SrCu (space group Cmcm)
functional: HSE06
computed band gap: 0.00 eV

MnPt5 (space group Cmmm), biaxial ε∥ = -2%, (010) plane
functional: HISS
computed band gap: 0.00 eV

W4V2CN (space group P-3m1)
functional: HSE06
computed band gap: 0.00 eV

Cd5MgTe7Zn (space group Cm), at 3 GPa
functional: r2SCAN
computed band gap: 1.64 eV

Au2S4SiZn (space group I-42m)
functional: HSE06
computed band gap: 1.46 eV

Sc2SSe2 (space group Immm), at 1 GPa
functional: HSE12
computed band gap: 1.47 eV

NNbO2Sr (space group I4cm), [110] axis strained by +1%, remaining dimensions unchanged
functional: LDA
computed band gap: 1.24 eV
lab value: unstrained NNbO2Sr (alloy, I4/mcm): band gap = 1.9 eV (optical absorption edge)

Au3MgMn2 (space group P4/mmm)
functional: HSE06
remark: not the ground state
computed band gap: 0.00 eV

I4In2Sr (space group C2/m), biaxial ε∥ = -0.8%, (010) plane
functional: r2SCAN50
computed band gap: 4.77 eV

HfRuCoAl (space group F-43m)
functional: optB86b-vdW
computed band gap: 0.00 eV

Zr4AgZn3 (space group P4/mmm)
functional: r2SCAN
computed band gap: 0.00 eV

Al2Co3W (space group P4/mmm), biaxial ε∥ = -0.75%, (001) plane
functional: MS-PBEl
computed band gap: 0.00 eV

BCl2F (space group Cmcm), at 6 GPa
functional: TASK
computed band gap: 6.38 eV

ordered W0.6Mo0.4C (space group P-6m2)
functional: r2SCAN
computed band gap: 0.00 eV

AuCl4K2 (space group P4/mmm)
functional: PBEsol
remark: doubtful: a missing or small moment may come from starting with too little spin, or none
computed band gap: 0.00 eV

AlMnTe (space group F-43m), lattice parameters set to MnRhTe values
functional: HSE06
computed band gap: 0.00 eV